crystal & space group & case & experiment & functional & remark & result \\
\hline
tetradymite-type Sb2SeTe2 & - & strained +1.8% in shear between [1-100] and [0001] & - & HSE06+D3 & - & average nearest-neighbor distance 2.965 angstrom; minimum distance from Se to its nearest neighbors 2.991 angstrom; maximum first-shell Se–neighbour separation r_max 2.997 angstrom \\
TiGa7 & Fm-3m & - & - & HSEsol & - & compression modulus 86 GPa \\
Ta3Sb4 & I4/mmm & - & - & DFT-r2SCAN & - & ρ_calc 11.73 g/cc; average nearest-neighbor distance 2.874 angstrom; unit-cell parameter a 3.608 angstrom; c-axis length 22.40 angstrom; mean radius of the first coordination shell around the tantalum site 3.091 angstrom \\
Pb3Hg2S4Se & I-4m2 & in the Cd3Hg2S4Se lattice & - & DFT-r2SCAN & doubtful & electron effective mass 0.54 m_e \\
Fe2NiPt & P4/mmm & - & - & DFT-r2SCAN & - & average volume per atom 13 A^3/atom \\
hexagonal Mn3Sn & P63/mmc & at 2 GPa & Mn3Sn (hexagonal kagome, antiferromagnetic, P63/mmc) at ambient pressure: C13 = 18.1 GPa (single crystal, 300 K, resonant ultrasound spectroscopy), C33 = 165.3 GPa (single crystal, 300 K, resonant ultrasound spectroscopy), C44 = 52 GPa (single crystal, 300 K, resonant ultrasound spectroscopy); Mn3Sn (hexagonal, AB-stacked breathing kagome, P63/mmc) at ambient pressure: ordered moment = 3 μB (for Mn, neutron diffraction) & DFT-r2SCAN & - & elastic tensor component C13 29.27 GPa; elastic tensor component C33 169.8 GPa; elastic tensor component C44 63.98 GPa; highest spin magnetic moment among all atomic sites 3.758 Bohr magnetons; Voigt-Reuss-Hill Poisson ratio ν_VRH 0.166; isotropic aggregate V_P 4.494 km s⁻¹ \\
MgHg2ZnTe4 & P3m1 & - & - & PBEsol+U+SOC & - & calculated E_gap 0.0 eV \\
LaFe2Ge & P6_3/mmc & - & - & DFT-PBEsol & without LO-TO splitting & highest-frequency Γ mode without LO–TO splitting 308 cm^-1 \\
Pb2FeTaO6 & Pmm2 & +1% uniaxial strain along [001] & unstrained Pb2FeTaO6 (alloy, R3m): ordered moment = 3.08 μB (for Fe, 10 K, neutron powder diffraction) & HSE12s & not the ground state & highest spin magnetic moment among all atomic sites 4.321 Bohr magnetons \\
In2SnP & P6_3/mmc & - & - & DFT-r2SCAN & - & E_form 0.0 eV atom⁻¹ \\
HfZrSbAs & P3m1 & - & - & AM05 & doubtful: it includes the strain energy of another functional's geometry & energy relative to the ordered P-6m2 structure 1.161 meV atom⁻¹ \\
InBi3Se2Te4 & Imm2 & - & - & DFT-PBEsol & - & E_form -0.1 eV atom⁻¹ \\